compound  symmetry  system  measured  functional  remark  calculated band gap [eV]
K₂HgSiS₃Se  Cm  -  -  N12  -  1.13
ordered In₀.₈Al₀.₂P₀.₆Sb₀.₄  Imm2  -  -  HSE06  -  0.73
BN (boron nitride)  Fmm2  [100]–[010] shear strain: +3%  unstrained BN (adamantine): band gap = 6.5 eV (300 K)  GW (G₀W₀@HSE06)  -  5.46
BeMg₃Te₄  I4̄2m  -  -  HSE06  -  3.23
ZrNbRuC  P6̄m2  -  -  GGA-PBEsol  -  0.00
Mo4Rh3Pt  Cmm2  -  -  HSE06  -  0.00
AlSb2O4Br  P4/mmm  -  -  HSE06  -  2.34
Ca2Zn3S5  R3m  -  -  HSE06  -  3.11
TaCo2B2  I4/mmm  -2.25% biaxial strain in the (110) plane, other dimensions held  -  AM05  -  0.00
In5PAs2Sb2  Imm2  +3.6% shear strain between [100] and [001]  -  HSE06  -  0.25
GeHfN₂O  Cm  -  -  LAK  -  2.67
ordered In₀.₄Al₀.₆As₀.₈Sb₀.₂  Cm  -  -  GW (G₀W₀@HSE06)  -  1.75
Mg3ZrRh4  P4/mmm  -  -  HISS  -  0.00
NbMo₂Ir  Ama2  -  -  GGA-PBEsol  -  0.00
La₃O₂S  P3̄m1  lattice parameters set to La₃N₂S values  -  r²SCAN  -  0.00
ordered BaAl₀.₅In₁.₅O₄  P3  -  -  GGA-PBEsol  -  1.72
Mg₂Si (dimagnesium silicide)  Fm3̄m  [001]–[110] shear strain: +3%  unstrained Mg2Si (Fm-3m): band gap = 0.78 eV (optical indirect gap)  HSE06  -  0.44
ordered In₀.₅Ga₀.₁₂₅Al₀.₃₇₅As  I4̄m2  -  -  HISS+SOC  -  1.42
GaBP₂  R3m  (0001)-plane biaxial strain: +2%  -  evGW@r2SCAN  -  1.57
ordered BeSe₀.₅Te₀.₅  P4̄m2  -  -  LDA  -  3.21
GaIn3As4  P2/m  at 3 GPa  GaIn3As4 (alloy, F-43m) at ambient pressure: band gap = 0.57 eV (13 K, photoluminescence)  HSE06  -  0.00
CsAgOsO₄  I4̄  -  -  HSE06  -  1.98
MgAuO2  C2/m  -  -  HSE06  -  1.57
ordered Cs₂AuP₀.₅As₀.₅  Amm2  -  -  DSH  -  1.88
ordered Mg₀.₂Cd₀.₂Zn₀.₆S  R3m  +1% uniaxial deformation along [11̄00]  -  r²SCAN  -  2.18
CdRh₂In  Fm3̄m  -  -  HSEsol  -  0.00
Fr₂TiCl₆  Fm3̄m  -  -  DD-r2SCANH  -  5.37
InGa₂B₂P₅  R3m  P = 1.5 GPa  -  GGA-PBEsol  doubtful: the gap is so narrow that the bands may be crossed or inverted  0.06
PtNiSi  P4/nmm  -  PtNiSi (P-62m): band gap = 0 eV (metallic, no gap)  r2SCAN+rVV10  -  0.00
B₂NP  P4̄m2  -  -  HSE06@PBE  -  1.29
ZnTiN₂ (zinc titanium nitride)  I4̄2d  -  -  HSE06  -  2.75
Hf3NiN  Cmcm  -  -  HSE06  -  0.00